DFT (PBEsol) predicts that the Fe-Co-Pt-Ni compound Fe2CoPt3Ni2 (space group Pmmm, No. 47) has a density of states within about 0.2 eV of the Fermi level of 0.607 states/eV per atom, a spin polarisation near the Fermi level of -40.48 % and a largest spin moment on one atom of 3.026 μB.

LDA (VWN) predicts that VSnS2Se2 (space group P3m1) has a density of states within about 0.2 eV of the Fermi level of 0.391 states/eV per atom, a spin polarisation near the Fermi level of 69.58 % and a largest spin moment on one atom of 1.070 μB.

DFT-LDA gives C3 Ge5 Si2 (space group Cm, No. 8) a density of states within about 0.2 eV of the Fermi level of 0.284 states/eV per atom.

LDA (VWN) gives PtPdSi2 (space group Pmn21) a density of states within about 0.2 eV of the Fermi level of 0.254 states/eV per atom.

DFT (PBE) gives the Au-Zn-Ga compound AuZn2Ga2 (space group Ccc2, No. 37) ((010) plane strained biaxially by -1.5%, remaining dimensions unchanged) (remark: doubtful: the k-mesh, or the interpolation on it, may be too coarse) a density of states within about 0.2 eV of the Fermi level of 0.293 states/eV per atom.

DFT-LDA predicts that C1 Hf2 N2 Zr1 (space group Imm2, No. 44) has a density of states within about 0.2 eV of the Fermi level of 0.269 states/eV per atom.

In experiments on Al (Fm-3m), the shear modulus is 27.2 GPa (A1 (fcc), polycrystal), the Young's modulus is 70 GPa (thin rod), the Poisson's ratio is 0.347 (isotropic-solid value), the longitudinal speed of sound is 6.42 km/s (298 K) and the transverse speed of sound is 3.04 km/s (polycrystal, 295 K). PBE+D3(BJ) predicts that fcc aluminum has a density of states within about 0.2 eV of the Fermi level of 0.392 states/eV per atom, a shear modulus (Hill average) of 35.48 GPa, a Young's modulus (Hill average) of 93.76 GPa, a Poisson's ratio (Hill average) of 0.321, a longitudinal speed of sound in a polycrystal of 6.890 km/s and a transverse speed of sound in a polycrystal of 3.534 km/s.

r2SCAN+rVV10 predicts that aluminum telluride (Al2Te3) (space group P-3m1, No. 164) (ε_[11-20] = +2.4%, uniaxial) has a density of states within about 0.2 eV of the Fermi level of 0.267 states/eV per atom.

DFT (PBEsol) predicts that tungsten molybdenum nitride (WMoN2) (space group Pmm2, No. 25) (-3% (100) biaxial strain) (remark: doubtful: the k-mesh, or the interpolation on it, may be too coarse) has a density of states within about 0.2 eV of the Fermi level of 0.493 states/eV per atom.

As measured, FePt (CuAuI type, P4/mmm) has an ordered moment of 2.8 μB (for Fe, 300 K, atomically ordered). DFT (PBE) gives FePt (space group Pm-3m) (remark: not the ground state) a density of states within about 0.2 eV of the Fermi level of 1.362 states/eV per atom, a mean Fermi velocity of 3.176 10⁵ m/s, a spin polarisation near the Fermi level of -80.02 % and a largest spin moment on one atom of 3.041 μB.

Experimentally, Pt3Fe (Pm-3m) has an ordered moment of 3.3 μB (Cu3Au type, for Fe, 0 K, saturation moment). AM05 gives L12 Pt3Fe (remark: not the ground state) a density of states within about 0.2 eV of the Fermi level of 1.179 states/eV per atom, a mean Fermi velocity of 2.950 10⁵ m/s, a spin polarisation near the Fermi level of -37.85 % and a largest spin moment on one atom of 3.185 μB.

WC gives the Fe-Pt-Pd-Ni compound FePtPdNi (space group Pmmm, No. 47) (+2% strain along [010], no Poisson relaxation) a density of states within about 0.2 eV of the Fermi level of 0.867 states/eV per atom, a mean Fermi velocity of 3.109 10⁵ m/s, a spin polarisation near the Fermi level of -53.63 % and a largest spin moment on one atom of 3.177 μB.

DFT (PBE) predicts that As1 Nb1 P1 Ta1 (space group Imm2, No. 44) (at p = 7.5 GPa) has a density of states within about 0.2 eV of the Fermi level of 0.160 states/eV per atom.

DFT (PBEsol) gives the Ru-Co-Al compound RuCoAl2 (space group Fm-3m, No. 225) (remark: doubtful) a density of states within about 0.2 eV of the Fermi level of 0.522 states/eV per atom.

r2SCAN meta-GGA predicts that Co2Cu (space group I4/mcm) has a density of states within about 0.2 eV of the Fermi level of 0.898 states/eV per atom, a spin polarisation near the Fermi level of -68.57 % and a largest spin moment on one atom of 1.917 μB.

DFT-LDA gives Ge3 Ni3 Pd1 Si1 (space group Pm, No. 6) (ε_[100] = +3.6%, uniaxial) a density of states within about 0.2 eV of the Fermi level of 0.321 states/eV per atom and a uniaxial stress, positive in tension of 3.841 GPa.